Simulation summary

formula & symmetry & system & functional & remark & calculated electronic band gap [eV] & expt. \\
\hline
TaMo3Au2 & Amm2 & - & DFT (r2SCAN) & - & 0.00 & - \\
Sr6HfO8 & Fm-3m & - & hybrid DFT (HSE06) & - & 5.12 & - \\
GeSiSn2 & Pmm2, No. 25 & ε_[010] = -1.5%, uniaxial & hybrid DFT (HSE06) & - & 0.00 & - \\
BaHgSe2 & Amm2 & +1% uniaxial strain along [100] & Hartree-Fock & - & 7.36 & unstrained BaHgSe2 (Pmc21): band gap 1.56 eV (optical diffuse reflectance spectroscopy) \\
AuMoPt2 & P4/mmm, No. 123 & same cell size and shape as MoPt2Cu & HSE12s & - & 0.00 & - \\
Na3In3SeS5 & P31m & at 1.5 GPa & GW (G₀W₀@HSE06) & - & 3.39 & - \\
Pt2Si & I4/mmm, No. 139 & - & HSEsol & - & 0.00 & - \\
Al2As2Ga2PSb & P1, No. 1 & - & hybrid DFT (HSE06) & - & 1.60 & - \\
BeSTe2Zn2 & P63mc, No. 186 & - & hybrid DFT (HSE06) & - & 1.47 & - \\
stannite CdCu2Se4Sn & - & - & hybrid DFT (HSE06) & - & 0.71 & band gap 0.89 eV \\
CaLaRh2 & P4/mmm, No. 123 & - & HSE03+SOC & - & 0.00 & - \\
AgMnO2 & C2/m & +2% biaxial strain in the (100) plane, other dimensions held & TPSS & not the ground state & 0.00 & unstrained AgMnO2 (C2/m): band gap 1.43 eV (powder, indirect optical transition) \\
LaO4Y & P1, No. 1 & +4.5% equibiaxial strain in (010), other strain components zero & DFT-LDA & - & 2.26 & - \\
NZnZr2 & Cmcm, No. 63 & - & DFT (r2SCAN) & - & 0.00 & - \\
B4Ta2V & Immm, No. 71 & - & hybrid DFT (HSE06) & - & 0.00 & - \\
GeMg3Se4 & I-42m, No. 121 & same cell size and shape as Mg3SnSe4 & r2SCAN+D3(BJ) & - & 1.52 & - \\
CSi2Ti6 & P4/mmm, No. 123 & - & hybrid DFT (HSE06) & - & 0.00 & - \\
wurtzite MgSe & P63mc, No. 186 & (10-10) in-plane biaxial strain of +2.4% & GW (G₀W₀@r2SCAN) & - & 4.29 & unstrained MgSe (zinc blende, F-43m): band gap 4.05 eV (300 K) \\
La2MgO6Si & R-3, No. 148 & - & hybrid DFT (HSE06) & - & 5.41 & - \\
V4Si3Ge & R3 & - & DFT (r2SCAN) & - & 0.00 & - \\
Sb2Se2Te & R-3m & - & PBEsol+D3(BJ) & - & 0.00 & - \\
SiSn & R-3m, No. 166 & - & OFR2 & - & 0.00 & - \\
Sc2SeTe2 & R-3m, No. 166 & sheared by +2.25% between the [1-100] and [11-20] axes & hybrid DFT (HSE06) & - & 0.71 & - \\
FeBr4 & Cmmm & - & hybrid DFT (HSE06) & - & 0.00 & - \\